Simulation summary

Crystal  Symmetry  System  Functional  Magnetic moment per atom [μB per atom]  experiment
CrPt₃ intermetallic  No. 194  collinear uudd ordering  r²SCAN  0.00  Cr0.25Pt0.75 (Pm-3m): saturation moment per atom 0.63 μB (spontaneous magnetization)
Hf₂CrMn intermetallic  No. 225  -  r2SCAN+SOC  0.70  -